At the WC level, the (001) O4WZn2 surface (#15) (6.5 Å thick) (remark: doubtful: the cells may differ in a second way, such as a distortion that only some of them made, so their differences needn't come from the stated change) shows an EA of 3.2 eV.

According to PET-MAD-S 1.6 (machine-learned potential), hexagonal RuScSi has an E_form of -1.0 eV atom⁻¹.

According to GGA-PBEsol, the (010) Co2Ge3 surface (#15) (9.9 Å thick) has a WF of 4.5 eV.

According to r²SCAN, CuBC4N4 (P-43m) has a median optical transition energy of 7.674 eV.

According to PET-OMat-S (machine-learned potential), AuIrSr4 (#123) has a minimum optical phonon frequency ω_min at the Γ point (imaginary modes negative) of 24.09 cm^-1.

At the optPBE-vdW level, a Mn_Al center (next to 1 C and 3 N) in Al8C3N4 (#166) (1/24 substitution) (remark: doubtful: it includes the strain energy of another functional's geometry) shows a ΔE_sub of 2.8 eV.

According to HSE, a neutral v_S center in SSe2Sr3 (#164) (supercell of 24 atoms) has an average outward relaxation of the first-neighbor shell around the defect of 0.013 angstrom and a maximum host-atom displacement of 0.013 angstrom.

At the GGA-PBEsol level, ordered NaSe0.5S0.5 (#186) shows a directional harmonic mean hole mass ⟨1/mh*⟩⁻¹ of 0.656 m_0, a G_Hill of 13.77 GPa, a Young's modulus (Voigt–Reuss–Hill average) of 35.15 GPa, a highest zone-center phonon frequency of the computed cell of 343.9 cm^-1, a mixing enthalpy with respect to P63/mmc NaSe and P63/mmc NaS of 11.58 meV per atom and an isotropic Poisson ratio (VRH) of 0.276.

At the HSE level, the (100) CuGe2PdSr surface (#119) (6.5 Å thick) shows a WF of 3.6 eV.

At the GGA-PBEsol level, a neutral v_Te center (next to 3 Cu and 1 Mn) in CuMnSrTe3 (#11) (supercell of 24 atoms) shows a N(E) within ~0.4 eV of EF of 0.454 states/eV per atom, an electron spin polarization in an energy window around EF of 57.70 %, a cell spin magnetic moment of 16.04 μ_B and a largest local magnetic moment (spin contribution) of 3.962 μ_B.

In experiments on ZrGeO4 (I41/a), the volume is 10.41 Å³/atom (diffraction). At the SevenNet-0 (machine-learned potential) level, scheelite zirconium germanate shows a volume per atom of 11 Å³ per atom.

At the r2SCAN+rVV10 level, a neutral v_Co center (site 5 of 5) in Co5RuTaTi (#25) (supercell of 32 atoms) shows a N(E) within ~0.4 eV of EF of 0.748 states/eV per atom, an electron spin polarization in an energy window around EF of -70.07 %, a cell spin magnetic moment of 20.17 μ_B and a largest local magnetic moment (spin contribution) of 1.627 μ_B.

At the r²SCAN level, the (11-20) surface of In2AlN3 (P-3m1) (4.7 Å film) shows a surface energy σ of 2.1 J/m^2.

According to GGA-PBEsol, the (100) surface of WMo10 (C2/m) (14.3 Å film) has a WF of 4.4 eV.

According to HSE, Cu2HfMg2O8Si (#12) (remark: doubtful: it includes the strain energy of another functional's geometry) has a mixing enthalpy with respect to Imma MgCuHfO4 and Imma MgCuSiO4 of 40.03 meV per atom.

According to r²SCAN, the (100) GaSi2Y2 surface (#71) (6.0 Å thick) has a surface energy σ of 1.4 J/m^2.

According to HSE, a Ca_Rb center in LaMo2O8Rb (#126) (1/4 substitution) has a calculated largest Eg near the Fermi energy of 4.670 eV and a calculated occupied-unoccupied gap of 0.000 eV.

At the HSE06+D3 level, As4Br4SSe3 (#8) shows a mixing enthalpy with respect to P21/m AsSBr and P21/m AsSeBr of -1.200 meV per atom.

At the r2SCAN+rVV10 level, the (110) Al3Ni2Ru3Ti2 surface (#99) (4.3 Å thick) shows a WF of 4.7 eV.

At the r²SCAN level, AgInPt6 (#123) shows an a-axis lattice constant of 4.006 angstrom and a unit-cell parameter c of 7.929 angstrom.

According to GGA-PBEsol, a (110) film of Fe4Ir (about 9 Å thick ({310} on the underlying cubic axes), with Mn for the outermost Fe) has an average nearest-neighbor distance ⟨dNN⟩ of 2.468 angstrom, a thickness between the outermost atoms of 8.388 angstrom and a nearest-neighbor distance between a substituted site and the rest of the film of 2.516 angstrom.

At the PET-OMat-S (machine-learned potential) level, Mg8Bi (I4/mmm) shows an E_form of 0.0 eV atom⁻¹.

At the PBEsol+DMFT level, the (111) BFe2Rh6 surface (#225) (4.5 Å thick) shows a largest long-lived d-shell local moment in the paramagnetic state of 2.996 μ_B and a maximum equal-time d-shell moment of 3.133 μ_B.

According to TM, the (11-20) surface of Lu2O2Se (P-3m1) (7.4 Å film) (remark: doubtful: it includes the strain energy of another functional's geometry) has a surface energy σ of 1.3 J/m^2.

At the r²SCAN level, a Ge_Ga center in CaGa2Mg5 (#71) (1/6 substitution) shows an average distance from the dopant site to its 9 nearest neighbors of 2.897 angstrom and a relative change in volume per atom of -0.456 %.

At the HSE12 level, a (11-20) film of Li2TlAsI6 (about 11 Å thick (on the ordered crystal's own axes), with Br for the outermost I) (remark: doubtful: a label or description may not fit the structure that was computed) shows a valence band maximum below the vacuum level of 6.7 eV.

According to HSE, the (100) CoIr3 surface (#44) (5.4 Å thick) has a calculated energy gap of 0.0 eV.

At the GGA-PBEsol level, the (110) CoMnRuSi surface (#216) (6.1 Å thick) shows an average nearest-neighbor distance ⟨dNN⟩ of 2.412 angstrom, a film thickness t from the outermost nuclear positions of 4.297 angstrom and a minimum interatomic distance of 2.330 angstrom.

At the r²SCAN level, W substituting for Cu (next to 4 Al and 4 Cu) in beta1-Cu3Al (Fm-3m) (1 in 24) shows a ΔE_sub of 2.0 eV.

According to r²SCAN, LaPd2Al4Si (P4/nmm) has a N(E) within ~0.4 eV of EF of 0.334 states/eV per atom.

According to HISS+SOC, the (010) PbSn2Te3 surface (#71) (9.5 Å thick) has a calculated minimum vertical band gap of 0.257 eV.

According to r2SCAN-L, a neutral v_Ti center in Al5CoTi (#123) (supercell of 28 atoms) has a N(E) within ~0.4 eV of EF of 0.386 states/eV per atom.